Calculated properties

Formula	Space group	System	lab value	Theory	Remark	Calculated E$_g$ [eV]
TiRu$_2$NiAl$_2$	P4mm, #99	-	-	r2SCAN meta-GGA	-	0.0
Ba$_2$PtCu(11$\bar{2}$0) slab	R3m, #160	8.9 Å film	-	HSE06 hybrid DFT	-	0.0
In$_4$AsSb$_3$(010) slab	C2/m, #12	10.4 Å film	-	DFT (PBEsol)	-	0.0
AgCd2AlO4	I-42m	(100) surface, 12.6 Å film	-	r2SCAN+rVV10	-	0.4
Ti$_{12}$Ir$_2$CuNi	Fm$\bar{3}$, #202	-	-	DFT (PBEsol)	-	0.0
ZrNb$_2$Mo$_2$	-	(001) slab, about 9 Å thick (on the ordered crystal's own axes), with Cr for the outermost Mo	-	HSE06 hybrid DFT	-	0.0
RuRh3	I4/mmm	(100) surface, 3.8 Å film	-	DFT (PBEsol)	-	0.0
Ru$_2$PN$_3$	Pm, #6	-	-	r2SCAN meta-GGA	-	0.0
Be2SnSiP4	I-4	(100) surface, 10.5 Å film	-	r2SCAN meta-GGA	doubtful: the gap is so narrow that the bands may be crossed or inverted	0.1
Y4CSb2	Fmmm	-	-	HSE06 hybrid DFT	-	0.0
ThZrTiO6	Cm	(010) surface, 7.8 Å film	-	mBEEF	-	3.8
AgAlSe$_2$	P3m1, #156	-	AgAlSe2 (I-42d): band gap 2.55 eV	HSE06 hybrid DFT	doubtful: the cells may differ in a second way, such as a distortion that only some of them made, so their differences needn't come from the stated change	1.9